Simulation summary

DFT-PBEsol run on vanadium selenide VSe₂, two-dimensional (2D) nanosheet finished: electron affinity χ = 5.44 eV
EV93 run on HfSeHBr, neutral vacant Se site in a sheet, 36-site supercell (remark: doubtful) finished: electron affinity χ = 3.61 eV
r²SCAN+D4 run on BaSiF₆ (space group Fm3̄m, #225), (110) surface plane, film thickness 15.1 Å finished: electron affinity χ = 1.68 eV
HSE06+D3 run on Sn₅S₂Se₈ (space group C2/m, #12), two-dimensional (2D) nanosheet, 2L finished: electron affinity χ = 5.04 eV
DFT-HSE06 run on cadmium tin sulfide CdSn₂S₃ (space group Imm2, #44), two-dimensional (2D) nanosheet, layer count 1 finished: electron affinity χ = 3.10 eV
DFT (LDA) run on MgCd₃SeTe₃ (space group P3m1, #156), (112̄0) surface plane, film thickness 9.0 Å finished: electron affinity χ = 3.98 eV
r²SCAN+rVV10 run on GeS (space group P6₃mc, #186), two-dimensional (2D) nanosheet, layer count 1 (remark: doubtful) finished: electron affinity χ = 3.90 eV; vs observed: GeS (Pnma): electron affinity = 4.11 eV (photoemission ionisation energy minus band gap)
SG4 run on Bi₂Sb₂Ga₂Te₉ (space group C2/m, #12), two-dimensional (2D) nanosheet, 2L finished: electron affinity χ = 4.60 eV